1. Co<sub>4</sub>Fe<sub>5</sub>Ni(1 1 0) in P4/mmm, tetragonal, 5.9 Å film: PBEsol maximum site-projected spin moment 2.889 Bohr magnetons
2. ordered In<sub>0.75</sub>Ga<sub>0.25</sub>P in P-4m2, tetragonal, neutral vacancy on the P sublattice (next to 4 In), under +1.6% of biaxial strain in the (001) plane (on the ordered crystal's own axes), 32-atom cell, from the pure elements: MACE-MPA-0 (machine-learned potential) formation energy E<sub>f</sub> 1.95 eV
3. TiNiGa in P-62m, (10-10) surface, 17.4 Å film: PW91 workfunction 3.90 eV
4. ordered Hf<sub>0.5</sub>Ti<sub>1.5</sub>CN in Pmm2, orthorhombic, neutral vacancy on the Hf sublattice, 32-atom cell, from the pure elements: SCAN (remark: doubtful: it includes the strain energy of another functional's geometry) formation energy E<sub>f</sub> 5.59 eV
5. Mg<sub>4</sub>MnO<sub>5</sub> in R-3m, rhombohedral, neutral vacancy on the Mg sublattice (site 1 of 2), 40-atom cell: PBE average outward relaxation of the first-neighbor shell around the defect 0.214 Å, displacement d<sub>max</sub> of the most displaced host atom 0.355 Å
6. MnP-type zirconium monotelluride(0 0 1), 7.0 Å film: LDA density of states within about 0.2 eV of the Fermi energy 0.898 states/eV per atom
7. BGa<sub>5</sub>P<sub>6</sub> in P3m1, trigonal: MS2 calculated largest eigenvalue gap in the neighborhood of the Fermi level 1.053 eV, calculated electronic gap between occupied and empty levels 1.053 eV
8. MnB2 in P6/mmm: PBE density of states within about 0.4 eV of the Fermi energy 0.249 states/eV per atom, maximum site-projected spin moment 2.155 Bohr magnetons; vs observed: ordered moment 2.6 μB (powder, for Mn, neutron diffraction)
9. MoSeTe in P63mc, under +1% of biaxial strain in the (0001) plane: rVV10 calculated largest eigenvalue gap in the neighborhood of the Fermi level 0.456 eV, calculated electronic gap between occupied and empty levels 0.456 eV
10. ordered W<sub>0.5</sub>Mo<sub>0.5</sub>Se<sub>2</sub> in C2/m, monoclinic: rVV10 (remark: doubtful: it includes the strain energy of another functional's geometry) ΔH<sub>f</sub> -0.50 eV/atom
11. HfTaC2 in R-3m, (11-20) surface, 4.8 Å film: PBEsol workfunction 3.89 eV
12. NbSe<sub>4</sub>W in Pmmn, orthorhombic, neutral vacancy on the Nb sublattice, 24-atom cell, from the pure elements: r2SCAN+rVV10 (remark: doubtful: it includes the strain energy of another functional's geometry) formation energy E<sub>f</sub> 5.27 eV